Calculated properties

| crystal | space group | system | theory | remark | result | measured |
|---|---|---|---|---|---|---|
| Heusler Co2FeGe | - | - | vdW-DF3-opt2 | - | heat of formation -0.14 eV atom⁻¹ | formation enthalpy = -46 kJ/mol, or -0.12 eV per atom (give or take 0.022, at 298 K, by direct synthesis calorimetry) |
| orthorhombic CaSiN2 | - | - | vdW-DF-cx | - | unit-cell edge length a 5.102 Å; b-axis length 10.158 Å; c-axis length 14.848 Å | a = 5.123, b = 10.207, c = 14.823 Å (150 K, X-ray diffraction, on the paper's own axes) |
| scheelite-type CaMoO4 | I41/a | - | BEEF-vdW, with its ensemble's spread | - | heat of formation -2.60 eV atom⁻¹ | formation enthalpy = -1544.6 kJ/mol (298 K) |
| neodymium boride NdB6 | Pm-3m, #221 | - | vdW-DF-cx | - | aggregate shear modulus 107 GPa; polycrystalline elastic modulus E 267 GPa; orientation-averaged Poisson's ratio 0.248; c11 467 GPa; c12 31.6 GPa; c13 31.6 GPa | C11 = 469 GPa (single crystal, 200 K, ultrasonic), C12 = 73 GPa (single crystal, 200 K, ultrasonic) |
| Pb2VO2(SeO3)2Cl | P21 | - | r2SCAN+D4 | - | volume 15.6 Å³/atom | volume = 15.75 Å³/atom (293 K, diffraction) |
| bütschliite K2Ca(CO3)2 | - | - | r2SCANh | - | calculated E_g^dir 6.05 eV | - |
| delta-Y2S3 | P2_1/m, #11 | - | PBE | - | calculated E_g^dir 1.50 eV | band gap = 2.58 eV (monoclinic) |
| La5Ge3 | P63/mcm | - | vdW-DF3-opt2 | - | net spin moment 0.00 μ_B/atom | - |
| Zn2P2S6 | C2/m | on the r2SCAN+rVV10 structure | DD-RSH-CAM with spin-orbit coupling | - | calculated E_g^dir 4.04 eV | - |
| Ni3TeO6 | R3, #146 | - | B3LYP | - | unit-cell edge length a 5.156 Å; c-axis length 13.946 Å | a = 5.103, c = 13.755 Å (diffraction) |
| Ce3Ga3Ge2O10S3 | P-62c | - | revPBE | - | net spin moment 0.14 μ_B/atom | - |
| CsCl-type TiFe | - | - | vdW-DF-cx | - | unit-cell edge length a 2.919 Å | a = 2.979 Å |
| Ru2Ge3 | P-4c2 | - | PBEsol | - | heat of formation -0.38 eV atom⁻¹ | - |
| antifluorite Mg2Sn | Fm-3m, #225 | - | PBEsol | - | volume 25.6 Å³/atom | volume = 25.80 Å³/atom (diffraction) |
| gallium tin selenide Ga4SnSe7 | Pc, #7 | - | PBE+D3 | D3 may have made this false | heat of formation -0.55 eV atom⁻¹ | - |
| sulvanite Cu3VS4 | - | - | r2SCAN+rVV10 | the highest of several | ω_LO(q → 0) 459 cm⁻¹ | - |